Crystal	Symmetry	Case	Functional	Remark	Result	experiment
MoP	P-6m2	+2.4% uniaxial strain along [11-20]	DFT (LDA)	-	calculated band gap 0.0 eV	unstrained MoP (P-6m2): band gap = 0 eV (a metal, no gap)
NaLi2H3	P-3m1	+2% uniaxial strain along [11-20], other dimensions held	DFT-PBEsol	-	lowest zone-center optical phonon frequency (negative if imaginary) 154.5 cm-1; average ε_∞ 3.904	-
orthorhombic Mg14SnSb	Amm2, No. 38	biaxial ε_∥ = +2.4%, (001) plane	DFT-PBEsol	-	distance from tin to the furthest atom in its first coordination sphere 3.480 Å; perpendicular strain ε_⊥ along the (001) normal -2.126 %	-
ReMoS2Se2	P3m1	-	PBE+D3(BJ)	-	D(E) averaged from about 0.2 eV below to about 0.2 eV above E_F 0.484 states/eV per atom	-
cubic TiP	Fm-3m, No. 225	initial space group C2/m	AM05	doubtful: it includes the strain energy of another functional's geometry	ΔE (vs. P63/mmc phase) -41.97 meV/atom	-
hexagonal NaZnCO3F	P-6m2, No. 187	-	DFT-r2SCAN	-	mean atomic volume 11 Å3/atom	-
SnGeSiO6	P2	-	DFT-PBE	-	mean atomic volume 18 Å3/atom	-
ZnH2O2	-	sheet	PBEsol+D3(BJ)	-	lowest zone-center optical phonon frequency (negative if imaginary) 239.1 cm-1	-
orthorhombic Cu3NbSe2S2	Cmm2, No. 35	-	DFT-PBEsol	doubtful	electron effective mass 1.09 m_e	-
tetragonal Ga2AlAs3	I-4m2, No. 119	biaxial ε_∥ = +1%, (001) plane	GFN1-xTB (tight binding)	-	mean atomic volume 23 Å3/atom	-
orthorhombic Ga4Al2P5As	Pmm2, No. 25	P = 1 GPa	MACE-MPA-0+D3(BJ) (machine-learned potential)	-	mean atomic volume 20 Å3/atom	-
r-BN	R3m, No. 160	-	MACE-MPA-0 (machine-learned potential)	doubtful: it includes the strain energy of another functional's geometry	formation energy per atom -1.3 eV/atom	formation enthalpy = -247.6 kJ/mol (r-BN (rhombohedral), 298 K, derived from measured w-BN to r-BN transformation enthalpy, transformation enthalpy calorimetry)